[r2SCAN] MgZn7S4Se4 in P3m1: lowest optical phonon frequency at Γ (imaginary shown as negative) = 27.17 cm-1, mean κ_lat (T = 300 K) = 10.95 W/m·K, phonon thermal conductivity perpendicular to the c-axis at 300 K = 12.30 W/m·K, c-axis lattice thermal conductivity at 300 K = 8.226 W/m·K, average κ_L at 300 K (isotopically pure) = 11.40 W/m·K
[HSE06] tetragonal ordered CdGe0.5Si0.5Sb2 in I-4, tetragonal: theoretical energy band gap = 0.47 eV
[LDA] Cd3Zn2S4Se in R3m: CBM effective mass = 0.12 m₀
[PET-OMat-S (machine-learned potential)] trigonal ordered In0.25Al0.75P in P3m1, trigonal: mean κ_lat (T = 300 K) = 32.11 W/m·K, phonon thermal conductivity perpendicular to the c-axis at 300 K = 40.26 W/m·K, c-axis lattice thermal conductivity at 300 K = 15.81 W/m·K, average κ_L at 300 K (isotopically pure) = 32.17 W/m·K
[PBEsol] BaSrBi2O2S3 in Cm: theoretical min. direct gap = 1.550 eV
[LDA (VWN)] Bi2S2Te in C2/m: CBM effective mass = 0.16 m₀
[r2SCAN] PbGeTeO6 in P312: cell length a = 5.102 angstrom, c-axis length = 5.481 angstrom, theoretical density = 6.767 g/cc, mean nearest-neighbour (NN) spacing = 1.982 angstrom; vs expt.: a = 5.089, c = 5.449 Å (powder, X-ray diffraction)
[r2SCAN] Sc2HfInC in P4/mmm, +0.5% uniaxial strain along [110]: mean transverse strain ε_trans = -0.088 %
[GW (G0W0@HSE06)] monoclinic ordered AgInSe0.5S0.5Te in C2, monoclinic: theoretical energy band gap = 1.24 eV
[LDA] B2 cobalt aluminide in Pm-3m, cubic (remark: without LO-TO splitting): highest Γ-point phonon frequency = 346 cm-1
[r2SCAN-L] orthorhombic Cu2GeS2Te in Imm2, orthorhombic (remark: doubtful: the gap is so narrow that the bands may be inverted): hole effective mass m_h* harmonically averaged over directions = 0.206 m₀
[r2SCAN] orthorhombic YCaC4 in Cmmm, orthorhombic, under uniaxial strain of +1% in the [001] direction: theoretical energy band gap = 0.00 eV